Calculated properties

1. Ge6SiC [P3m1]: PET-MAD-S 1.6 (machine-learned potential) volume per atom 19.7 Å3/atom
2. BaBe2CdB2O6F2 [No. 147]: DFT-r2SCAN volume per atom 10.7 Å3/atom
3. Pb2CdH6 [No. 139]: DFT (LDA) volume per atom 11.7 Å3/atom
4. NpCl3 [No. 176], +1% [0001] uniaxial strain: MS0 volume per atom 25.1 Å3/atom [lab value: unstrained NpCl3 (P63/m): volume 25.36 Å³/atom (diffraction)]
5. ZnSnO3 [No. 140]: rigid-ion Morse (force field) volume per atom 12.0 Å3/atom
6. 4H-Ag [P63/mmc], +1% uniaxial strain along [11-20]: GFN1-xTB (tight binding) volume per atom 18.9 Å3/atom [lab value: unstrained Ag (P63/mmc): volume 18.04 Å³/atom (diffraction)]
7. BaLuFe2O5 [No. 123]: DFT-r2SCAN (remark: doubtful) volume per atom 12.6 Å3/atom
8. MgSnBi2 [No. 59]: MACE-MPA-0 (machine-learned potential) volume per atom 29.5 Å3/atom
9. Y3Ag2Al7 [R-3m]: PET-MAD-S 1.6 (machine-learned potential) volume per atom 19.4 Å3/atom
10. NiAu [R-3m]: SevenNet-l3i5 (machine-learned potential) volume per atom 14.9 Å3/atom
11. Cu3Pd3In2SnSb [No. 6], (001) in-plane biaxial strain of +1%: DFT-r2SCAN volume per atom 18.1 Å3/atom
12. MgZn2S3 [No. 119]: DFT-PBEsol volume per atom 20.3 Å3/atom
13. Mn4Fe4Ni [I4/mmm]: DFT-PBEsol volume per atom 10.6 Å3/atom
14. L12 VPd3, +1.5% [001] uniaxial strain: MEAM (force field) volume per atom 14.5 Å3/atom [lab value: unstrained VPd3 (I4/mmm): volume 14.34 Å³/atom (diffraction)]
15. Li2WS4 [I-42m]: vdW-DF2 volume per atom 26.2 Å3/atom
16. C3H5As3O8 [No. 36]: SevenNet-l3i5+D3(BJ) (machine-learned potential) volume per atom 11.1 Å3/atom